Compound; Symmetry; experiment; Method; Volume [Å^3/atom]
matlockite-type bismuth oxychloride; -; volume = 18.59 Å³/atom (diffraction); r²SCAN+rVV10; 19
AgMgP2O7; C2; -; DFT (r2SCAN); 11
Ba3In2(PO4)4; P2_1/c; -; DFT (r2SCAN); 14
InTeBr; P2_1/c; volume = 34.31 Å³/atom (diffraction); r²SCAN+rVV10; 35
Pr3OsO7; Cmcm; -; DFT (r2SCAN); 14
Pd3V2S8; P-3m1; -; r²SCAN+rVV10; 22
AuAlS2; R-3m; -; DFT (r2SCAN); 19
TbPO4; I41/amd; volume = 12.18 Å³/atom (diffraction); DFT (r2SCAN); 12
Cs2Cu3IrF12; R-3m; -; DFT (r2SCAN); 16
NaOCN; R3m; volume = 13.93 Å³/atom (diffraction); DFT (r2SCAN); 14
NaZnP; P4/nmm; -; DFT (r2SCAN); 19
ScIrO4; P2_1/c; -; DFT (r2SCAN); 11
BaAgNiF6; C2; -; r²SCAN+U; 17
spinel ZnCr2Se4; -; -; DFT (r2SCAN); 21
SrZrGe2O7; C2; -; DFT (r2SCAN); 14
Sr4FePtO8; Cmmm; -; r²SCAN+U; 14